Calculated properties

GaCr$_{7}$ in I4/mmm | AM05 (remark: doubtful: it includes the strain energy of another functional's geometry) | formation energy from the elements 0.02 eV per atom
Cu2GaScO4 in P-3m1 | DFT (PBEsol) (remark: without LO-TO splitting) | ω$_{max}$(Γ) 744 cm-1
PtRh$_{2}$Sc$_{3}$ in P4/mmm | PET-OMAD-S (machine-learned potential) | modulus of rigidity (Hill average) 39.28 GPa | Young's modulus E in the Hill approximation 107.7 GPa | single-crystal elastic constant C11 174.5 GPa | single-crystal elastic constant C12 117.6 GPa | single-crystal elastic constant C13 128.2 GPa | single-crystal elastic constant C33 159.4 GPa
CrUBa$_{2}$O$_{6}$ in Fm-3m | DFT (PBEsol) | maximum local spin moment 2.630 μ_B
Zn$_{2}$PdMgTi$_{8}$ in I4/mmm | r2SCAN meta-GGA | calculated E$_{g}$ 0.00 eV
PbRhIrSc$_{3}$ in P4mm | BEEF-vdW (remark: doubtful: it includes the strain energy of another functional's geometry) | energy per atom referenced to the I4/mmm-ordered phase with 100% unlike pairs 7.024 meV atom⁻¹
Pt$_{3}$Co$_{3}$Mo$_{4}$ in P3m1 | N12 (remark: doubtful: it includes the strain energy of another functional's geometry) | formation energy from the elements 0.09 eV per atom
SrIrPdO6 in P312 | HSE06 hybrid DFT | net magnetization 0.33 μB per atom
Al$_{2}$AuS$_{3}$I in Cm | DFT-LDA | m$_{h}$* (harmonic average over directions) 1.212 m_0
Pt$_{3}$Sn$_{2}$S$_{5}$Se$_{5}$ in P3m1 | HSE06+D3(BJ) | calculated direct gap E$_{g}$,dir 1.581 eV
ScLaO$_{2}$Se in Cmcm, +1.2% strain applied along the [100] axis | HSE06 hybrid DFT | a 5.529 Å | b lattice parameter 12.22 Å | lattice constant c 5.369 Å | density ρ 5.400 g/cc | nearest-neighbor distance averaged over all atoms 2.347 Å | shortest La–X distance (X in the first shell) 2.405 Å
In$_{5}$AgLa in P4/mmm, ε$_{biax}$ = -2.25% in the (001) plane, all other strains zero | HSE06 hybrid DFT (remark: doubtful) | density of states within about 0.2 eV of the Fermi energy 0.327 states/eV per atom
CoIrF6 in P-3 | PET-OMat-S (machine-learned potential) | bulk modulus B 32 GPa
GaAl3N3Sb in Cm | r2SCAN meta-GGA | volume per atom 15.8 A^3/atom
Al$_{2}$W$_{2}$Ti in P4/mbm | DFT (PBEsol) (remark: without LO-TO splitting) | ω$_{max}$(Γ) 516 cm-1
IrMo$_{2}$O$_{6}$ in P-3m1, under 7.5 GPa | DFT (PBEsol) (remark: not the ground state) | density of states within about 0.2 eV of the Fermi energy 0.357 states/eV per atom | spin polarization around the Fermi energy -49.17 % | maximum local spin moment 1.256 μ_B
TaPt2S4Te2 in C2/m, +1.5% biaxial strain in the (001) plane | HSE06 hybrid DFT | calculated E$_{g}$ 0.00 eV
Sn$_{4}$Cu$_{2}$La$_{3}$ in C2/m, using the La$_{3}$Au$_{2}$Sn$_{4}$ cell parameters | DFT (PBEsol) | elastic Debye temperature θ$_{D}$ 244.4 K
GaInP$_{2}$ in P3m1 | BEEF-vdW (remark: without LO-TO splitting) | ω$_{max}$(Γ) 338 cm-1; vs expt.: GaInP2 (alloy, F-43m): highest zone-centre phonon 372 cm⁻¹ (infrared transmission)
CrTiSb in Pnma | PBEsol+DMFT | largest persistent d-electron local moment in the paramagnet 1.281 μ_B | largest instantaneous d-shell moment m$_{inst}$ 2.412 μ_B | quasiparticle mass enhancement 2.072
ZnCuSrGe$_{2}$ in I-4m2 | r2SCAN+SOC | density of states within about 0.2 eV of the Fermi energy 0.216 states/eV per atom
SnCdPb$_{2}$Te$_{4}$ in Imm2 | PET-MAD-S 1.6 (machine-learned potential) | volume per atom 32.8 A^3/atom
Cu$_{2}$SrO$_{4}$ in I4$_{1}$/a, strained +3.6% in shear between [110] and [001] | r2SCAN meta-GGA | nearest-neighbor distance averaged over all atoms 1.937 Å | shortest Sr–X distance (X in the first shell) 2.532 Å | longest Sr–X distance (X = first-shell neighbor) 2.621 Å
CHBr$_{3}$ in P6$_{3}$, under 3 GPa | DFT-LDA | effective mass of electrons 0.80 m_0
AgMnSc$_{2}$ in P4/mmm | vdW-DF-cx | density of states within about 0.2 eV of the Fermi energy 0.910 states/eV per atom | avg. Fermi velocity v$_{F}$ 3.012 10⁵ m/s | spin polarization around the Fermi energy -46.94 % | maximum local spin moment 1.254 μ_B
Mg2Fe3Ga in R-3m | BLYP | density of states within about 0.2 eV of the Fermi energy 0.865 states/eV per atom | spin polarization around the Fermi energy -43.34 % | maximum local spin moment 2.065 μ_B
Cu3CaTe4 in P-43m | SevenNet-l3i5 (machine-learned potential) | minimum optical phonon frequency ω$_{min}$ at the Γ point (imaginary modes negative) 45.47 cm-1
CoMo$_{2}$ in I4/mcm | HSEsol | density of states within about 0.2 eV of the Fermi energy 0.760 states/eV per atom
NaCaLaBr6 in P3, on the lattice of NaPbLaBr6 | DFT (PBEsol) | nearest-neighbor distance averaged over all atoms 3.056 Å | average distance from the Ca site to its 9 nearest neighbors 3.131 Å
Sn$_{4}$Pt in Ccce | LAK | volume per atom 25.6 A^3/atom; vs expt.: volume 23.39 Å³/atom (diffraction)
Co$_{5}$Mo in Cmmm | optB86b-vdW | net magnetization 0.78 μB per atom
VMn2Si in P4/mmm, -1.5% biaxial strain in the (001) plane | WC | net magnetization 0.19 μB per atom